Computed values

Crystal; Symmetry; Case; Theory; Result; expt.
NaNCO; R3m; -; SCAN; volume 13.5 Å³/atom; volume 13.93 Å³/atom (diffraction)
NaLiCl2; P4/mmm; -; PBEsol; calculated band gap 5.45 eV; -
BeZnSe2; R3m; -; PBEsol; electron effective mass 0.15 m_e; -
hcp Cd; P63/mmc; -; PBEsol; bulk modulus 56 GPa; bulk modulus 46.7 GPa (300 K)
cubic lithium antimonide; -; -; PBEsol; bulk modulus 34 GPa; -
hexagonal cadmium telluride; -; -; PBEsol; "density 5.821 g/cm³; mean distance to the nearest neighbour 2.811 Å; lattice constant a 4.585 Å; lattice constant c 7.520 Å; mean distance from the Cd site to its 4 nearest neighbours 2.812 Å"; density 5.9 g/cm³ (wurtzite, 300 K), a = 4.57, c = 7.47 Å (wurtzite, 298 K)
Rb (rubidium); Fm-3m; -; AM05; volume 73.2 Å³/atom; Rb (Im-3m): volume 88.23 Å³/atom (77 K, diffraction)
cubic perovskite KTO; -; biaxial ε∥ = -3.6%, (001) plane; r2SCAN; "energy relative to the unstrained cell 61.52 meV/atom; mean in-plane stress, positive in tension -23.00 GPa"; -